Simulation summary

ordered Mg0.25Cd0.25Zn0.5Te [Cm], -1.5% biaxial strain in the (001) plane / DFT (LDA) / energy relative to the unstrained cell 2.961 meV/atom / mean in-plane stress, positive in tension -1.044 GPa
cubic SrHfO3 / DFT (PBE) / calculated smallest direct gap 4.003 eV [expt.: SrHfO3 (Pnma): band gap 6.1 eV (film, spectroscopic ellipsometry)]
LaBiRu2O6 [P4/mmm] / DFT (r2SCAN) / magnetic moment 0.21 μB/atom
antifluorite Na2S [Fm-3m], -0.8% biaxial strain in the (001) plane / DFT (r2SCAN) / energy relative to the unstrained cell 0.854 meV/atom / mean in-plane stress, positive in tension -0.605 GPa